vulcanite CuTe [Pmmn] / vdW-DF-cx / longitudinal wave velocity v<sub>l</sub> 2.89 km s⁻¹ / transverse elastic wave velocity 1.65 km s⁻¹ / θ<sub>D</sub> 192 K
alpha-titanium(III) oxide / vdW-DF2 / compression modulus 197 GPa; vs experiment: bulk modulus = 206 GPa (powder, synchrotron X-ray diffraction in a diamond anvil cell)
monoclinic Ba<sub>2</sub>B<sub>6</sub>O<sub>9</sub>(OH)<sub>4</sub> [P2<sub>1</sub>] / r2SCAN+D3 / enthalpy of formation -2.46 eV/atom
magnetoplumbite (lead hexaferrite) / r2SCAN+D3 (remark: D3 may have made this false) / cell length a 5.852 Å / c-axis lattice parameter 22.922 Å; vs experiment: a = 5.877, c = 23 Å (magnetoplumbite)
tetragonal bismuth copper oxyselenide [P4/nmm] / rev-vdW-DF2 / cell length a 3.934 Å / c-axis lattice parameter 9.018 Å; vs experiment: a = 3.921, c = 8.913 Å (298 K)
monoclinic Tl<sub>2</sub>TeI<sub>6</sub> [P2<sub>1</sub>/c] / DFT (r2SCAN) / calculated E<sub>g</sub> 1.82 eV; vs experiment: optical gap = 1.47 eV (optical)
α-ZrSi [Pnma] / DFT (r2SCAN) / volume per atom 17.6 Å³/atom; vs experiment: volume = 17.41 Å³/atom (diffraction)
orthorhombic lithium metagermanate [Cmc2<sub>1</sub>] / r2SCAN0 / elastic stiffness constant C<sub>33</sub> 147 GPa / elastic stiffness constant C<sub>44</sub> 60.5 GPa / elastic stiffness constant C<sub>66</sub> 39.8 GPa
cubic TiFe [Pm-3m] / DFT-PBE / elastic stiffness constant C<sub>33</sub> 386 GPa / elastic stiffness constant C<sub>44</sub> 75.9 GPa / elastic stiffness constant C<sub>66</sub> 75.9 GPa; vs experiment: C44 = 74.9 GPa (B2 (CsCl type), ultrasonic resonance and velocity)
3R-copper aluminum oxide / HSE06+D3 / low-frequency dielectric constant 8.3; vs experiment: static permittivity = 5.5 (single crystal, along c, polarized infrared reflectance)
cubic triiron silicide [Fm-3m] / vdW-DF2 / enthalpy of formation -0.11 eV/atom; vs experiment: formation enthalpy = -93.8 kJ/mol (298 K)
orthorhombic NbNi<sub>3</sub> [Pmmn] / OFR2 / volume per atom 11.9 Å³/atom; vs experiment: volume = 12.32 Å³/atom (diffraction)
1T-vanadium diselenide / MS2 / enthalpy of formation -0.77 eV/atom
monoclinic Zn<sub>2</sub>Te<sub>3</sub>O<sub>8</sub> [C2/c] / PBE0 / volume per atom 15.1 Å³/atom; vs experiment: volume = 14.82 Å³/atom (diffraction)
marshite (copper(I) iodide) / BLYP / volume per atom 30.5 Å³/atom; vs experiment: volume = 27.74 Å³/atom (diffraction)
Rb3Sb2Br9 [P-3m1] / r2SCAN0 / enthalpy of formation -1.31 eV/atom
AlB2-type niobium diboride / revTPSS / enthalpy of formation -0.82 eV/atom; vs experiment: formation enthalpy = -251.2 kJ/mol, or -0.8678 eV/atom (298 K)
ferroelectric sodium nitrite / r2SCAN+rVV10 / NAC-corrected ω<sub>max</sub> at Γ 1386 1/cm
bytízite (Cu<sub>3</sub>SbSe<sub>3</sub>) / revPBE+D3 (remark: it relaxed far from the starting structure) / calculated E<sub>g</sub> 0.31 eV; vs experiment: band gap = 0.95 eV (powder, 295 K, optical absorption edge)
rock salt titanium carbide / optB88-vdW / compression modulus 254 GPa; vs experiment: bulk modulus = 240 GPa
cubic ScPd [Pm-3m] / DFT (r2SCAN) / volume per atom 17.9 Å³/atom; vs experiment: volume = 17.69 Å³/atom (diffraction)
schreibersite (triiron phosphide) / revPBE+D3 / cell length a 8.901 Å / c-axis lattice parameter 4.315 Å; vs experiment: a = 9.1, c = 4.45 Å (tetragonal)
orthorhombic potassium trihydrogen selenite [Pbcn], on the r2SCAN+rVV10 structure / evGW0 / calculated E<sub>g</sub> 7.97 eV; vs experiment: optical gap = 4.88 eV (single crystal, 293 K, optical absorption edge)
Pb3O4 [P42/mbc] / vdW-DF2 / calculated E<sub>g</sub> 0.94 eV; vs experiment: band gap = 2.1 eV (n-type)